First-principles data

Be$_6$S$_5$O (P31m), biaxially strained by +1.6% in the (0001) plane, cell otherwise fixed
functional: r2SCAN meta-GGA
calculated minimum direct band gap: 4.388 eV

nitrogen (C2/c), at 6 GPa
functional: rVV10
calculated minimum direct band gap: 6.530 eV
experimental value: N2 (Pa-3): optical gap 8.5 eV (film, 6 K, VUV absorption)

BeCd3STe3 (P3m1)
functional: WC
calculated minimum direct band gap: 0.404 eV

KMg$_2$Cd$_2$As$_3$ (R$\bar{3}$m)
functional: TM
calculated minimum direct band gap: 0.347 eV

gamma-tungsten trioxide, +1% strain applied along the [010] axis
functional: r2SCAN0+SOC
remark: doubtful: the cells may differ in a second way, such as a distortion that only some of them made, so their differences needn't come from the stated change
calculated minimum direct band gap: 3.872 eV
strain-induced change in total energy: -1.684 meV/atom
tension-positive uniaxial stress: -0.371 GPa
experimental value: unstrained WO3 (P21/c): smallest direct gap 3.5 eV (direct optical gap, photoelectrochemical)

Sr$_2$Cu$_2$SSeF$_2$ (P4mm)
functional: PBEsol0+SOC
calculated minimum direct band gap: 3.225 eV

AgIn$_2$AsS$_2$ (I$\bar{4}$m2)
functional: SOGGA11-X
calculated minimum direct band gap: 2.449 eV

MgZn4Se4Te (Imm2)
functional: GW (G0W0 from HSE06)
calculated minimum direct band gap: 2.682 eV

germanium disulfide (P4$_2$/nmc)
functional: DD-RSH-CAM
calculated minimum direct band gap: 2.947 eV

SrMg2Bi2 (P-3m1)
functional: HSEsol
calculated minimum direct band gap: 1.043 eV

zinc-blende BeS (F-43m)
functional: HSE06+D3(BJ)
calculated minimum direct band gap: 6.858 eV

BeGaAlTe$_4$ (I$\bar{4}$)
functional: GW (G0W0 from PBEsol)
calculated minimum direct band gap: 2.432 eV

NbNO (I41md)
functional: HSE06 hybrid DFT
calculated minimum direct band gap: 2.487 eV
experimental value: NbNO (P21/c): band gap 2.1 eV (film)

AlBN$_2$ (P$\bar{4}$m2), at 10 GPa
functional: DFT (PBEsol)
calculated minimum direct band gap: 2.956 eV

TiOsTe (F$\bar{4}$3m)
functional: HSE06 hybrid DFT
calculated minimum direct band gap: 1.249 eV

BaNbSbO$_6$ (Cm)
functional: DD-r2SCANH
calculated minimum direct band gap: 5.928 eV